The (11-20) surface of Ge2STe in R3m (10.0 Å film) was studied in HSE06@PBE, where its calculated energy gap equals 0.95 eV.

A (11-20)-oriented surface of NaPSn in P6_3mc (slab thickness = 7.9 Å) was studied in r2SCAN, where its calculated energy gap equals 1.20 eV. As measured, bulk NaPSn (P63mc) has a band gap of 0.95 eV (powder, diffuse reflectance).

Within MS2, an ultrathin sheet of BN in P-6m2 (3L) is found to have a calculated energy gap of 4.84 eV. Measurements on BN (P-6m2) find an optical gap of 5.83 eV (film, 1 layer, UV-vis absorption).

A (100) thin film of Al2Cl3Ga2P3 (approximately 10 Å thick, indexed in the ordered unit cell, with N on the outermost P sites) was studied in HSE06@PBE, where its calculated energy gap equals 3.03 eV.

Within vdW-DF, a (11-20)-oriented surface of AlGaO3 in R3c (slab thickness = 4.9 Å) is found to have a calculated energy gap of 2.07 eV. As measured, AlGaO3 (alloy, R-3c) has a band gap of 6.45 eV (film, XPS energy-loss onset).

The (010) surface of In2AlGaP4 in Cm (10.1 Å film) was studied in PBE0@PBE, where its calculated energy gap equals 2.43 eV. Experimentally, bulk Al0.25Ga0.25In0.5P (alloy, F-43m) has a band gap of 2.25 eV (disordered alloy, at direct-indirect crossover composition).

A (0 1 0)-oriented surface of AsIn3PSb in Imm2 (slab thickness = 8.9 Å) was studied in HSE06, where its calculated energy gap equals 1.27 eV.

Within HSE06@PBE, a (1 0 0)-oriented surface of t-O2Zr (slab thickness = 3.6 Å) is found to have a calculated energy gap of 5.41 eV. When bulk O2Zr (tetragonal, P42/nmc) is measured, the band gap is 5.8 eV.